Compound & Symmetry & System & Method & Remark & V/N [Å³/atom] & measured \\
\hline
cubic ZrN & - & - & r2SCAN meta-GGA & - & 12.1 & volume 11.99 Å³/atom (diffraction) \\
HfNiPb & Pnma & - & r2SCAN meta-GGA & - & 18.8 & - \\
RhPt$_{8}$ & I4/mmm & -1.5% [001] uniaxial strain & HSE06 hybrid DFT & - & 14.9 & - \\
CaMg2La & Fm-3m & - & DFT-LDA & - & 28.8 & - \\
NbW$_{5}$Mo & Fmm2 & (010) in-plane biaxial strain of -1% & PET-OMat-S (machine-learned potential) & - & 16.2 & - \\
RbNa$_{2}$Au$_{3}$BiP & R3m & - & r2SCAN meta-GGA & - & 26.1 & - \\
Rb$_{4}$In$_{4}$As$_{3}$P & P1 & - & HSE06 hybrid DFT & - & 32.9 & - \\
SnNi$_{3}$S$_{4}$ & P$\bar{4}$3m & - & DFT-LDA & - & 15.7 & - \\
21R-SiC & - & -2% [1$\bar{1}$00] uniaxial strain & Tersoff (force field) & - & 10.2 & unstrained SiC (P3m1): volume 10.35 Å³/atom (diffraction) \\
WPt5 & P4/mmm & at 4 GPa & EAM (force field) & - & 15.2 & - \\
Ag$_{2}$HgSiS$_{4}$ & Pmn2$_{1}$ & - & GGA-PBEsol & - & 21.7 & - \\
3R-ScAgO$_{2}$ & - & - & SevenNet-l3i5 (machine-learned potential) & - & 14.2 & - \\
FeCo$_{2}$Ir$_{2}$ZnGa$_{2}$ & P4mm & - & r2SCAN meta-GGA & - & 12.6 & - \\
ordered Hf₀.₅Ti₀.₅CoB₃ & C2/m, monoclinic & at 10 GPa & r2SCAN meta-GGA & - & 8.3 & - \\
SrBi2S4 & R-3m & - & r2SCAN+D3(BJ) & - & 26.5 & - \\
AlYZn2 & Fm-3m & - & OFR2 & - & 17.8 & - \\
NbIr & Pnma & - & GGA-PBEsol & - & 15.8 & NbIr (P4/mmm): volume 15.65 Å³/atom (diffraction) \\
MoSn2S2Se4 & P3m1 & at 4.5 GPa & rev-vdW-DF2 & - & 21.0 & - \\
NpO2F2 & R-3m & +1% uniaxial strain along [11-20] & MACE-MPA-0+D3(BJ) (machine-learned potential) & - & 15.5 & - \\
Pb$_{5}$Sn$_{2}$Se$_{7}$ & Immm & - & r2SCAN meta-GGA & - & 28.9 & - \\
CsUTiTe$_{5}$ & Pmma & - & GGA-PBEsol & - & 31.9 & - \\
Bi-IV & - & +1.5% [001] uniaxial strain & HSE06 hybrid DFT & - & 31.7 & unstrained Bi (R-3m): volume 35.38 Å³/atom (diffraction) \\
Mg3CdO4 & Cmmm & - & HSE06 hybrid DFT & - & 10.3 & - \\
Ba$_{2}$GaFe$_{3}$O$_{8}$ & P3 & - & MACE-MPA-0+D3(BJ) (machine-learned potential) & not the ground state & 17.0 & - \\
V$_{5}$C$_{6}$ & Cmmm & - & PET-OMat-S (machine-learned potential) & - & 8.5 & - \\
Re$_{3}$Ge & I4/mmm & - & PET-OMat-S (machine-learned potential) & - & 14.9 & - \\
InAl$_{5}$P$_{2}$As$_{4}$ & P3m1 & (0001) in-plane biaxial strain of -1% & r2SCAN meta-GGA & - & 22.6 & - \\
TiMoPbC & P6$_{3}$mc & - & HSE06 hybrid DFT & - & 15.3 & - \\
Y$_{3}$Lu$_{3}$Ta$_{2}$O$_{14}$ & C2 & - & GGA-PBEsol & - & 12.9 & - \\
CoIr$_{3}$ & Pm$\bar{3}$m & - & GGA-PBEsol & - & 13.2 & - \\
PdIn & Pm-3m & - & SCAN & - & 17.2 & - \\
CaGa$_{4}$O$_{7}$ & C2/c & +1.6% [100] uniaxial strain & r2SCAN meta-GGA & - & 13.7 & unstrained CaGa4O7 (C2/c): volume 13.36 Å³/atom (diffraction) \\